At the DFT (r2SCAN) level, monoclinic AsB3O6 (C2, #5) shows a bulk modulus B of 59 GPa. According to PET-OMat-S (machine-learned potential), tetragonal BeCdSi2Bi4 (I-4, #82) has a bulk modulus B of 41 GPa. According to PET-OMAD-S+D3(BJ) (machine-learned potential), YInN2 (I41/amd) has a bulk modulus B of 170 GPa. According to HSE06+D3(BJ), CeNI (P4/nmm) has a bulk modulus B of 48 GPa. According to MACE-MPA-0 (machine-learned potential), trigonal Cu9Au2Pd (P-3m1, #164) has a bulk modulus B of 138 GPa. At the rVV10 level, trigonal PtSnTiSe6 (P3m1, #156) shows a bulk modulus B of 42 GPa. At the DFT (PBEsol) level, rhombohedral NiSiO3 (R3c, #161) shows a bulk modulus B of 253 GPa. According to SevenNet-0 (machine-learned potential), CaBiO3 (R3) has a bulk modulus B of 82 GPa. According to DFT (PBEsol), tetragonal Cu4YMg3 (P4/mmm, #123) has a bulk modulus B of 75 GPa. According to DFT (PBEsol), monoclinic Rb2Cs4OTe2 (C2/m, #12) has a bulk modulus B of 15 GPa. According to rVV10, LaHBrI (P63mc) has a bulk modulus B of 27 GPa. At the DFT (PBEsol) level, tetragonal PdKCsH2 (I4mm, #107) shows a bulk modulus B of 13 GPa. At the DFT (r2SCAN) level, trigonal BaSi2 shows a bulk modulus B of 55 GPa. In experiments on BaSi2 (Pnma), the bulk modulus is 27.94 GPa (powder, high-pressure X-ray diffraction). At the DFT (PBEsol) level, tetragonal AuCuRh8 (P4/m, #83) shows a bulk modulus B of 265 GPa. According to SevenNet-0 (machine-learned potential), Cd2PbSiPAs3 (P1) has a bulk modulus B of 45 GPa. According to MACE-MPA-0+D3(BJ) (machine-learned potential), triclinic Al4SeS3Cl4 (P1, #1) has a bulk modulus B of 17 GPa. According to DFT (PBEsol), hexagonal CuPtLa2Ge2 (P-6m2, #187) has a bulk modulus B of 93 GPa. At the PET-OMAD-S (machine-learned potential) level, tetragonal In2SbSe (P4/mmm, #123) shows a bulk modulus B of 55 GPa. At the DFT (PBEsol) level, cubic Ga3Ca (Pm-3m, #221) shows a bulk modulus B of 51 GPa. At the DFT (PBEsol) level, orthorhombic RuMn2Si (Pmmm, #47) (remark: doubtful) shows a bulk modulus B of 240 GPa. According to GAM, Sc2Se3 (C2/m) has a bulk modulus B of 48 GPa. At the DFT (LDA) level, tetragonal AgNaC2 (P4/mmm, #123) shows a bulk modulus B of 51 GPa. According to PET-OMat-S (machine-learned potential), Ru2HfGe2 (I4/mmm) has a bulk modulus B of 176 GPa. At the DFT (PBEsol) level, rhombohedral Cu3AgNi (R3m, #160) shows a bulk modulus B of 164 GPa.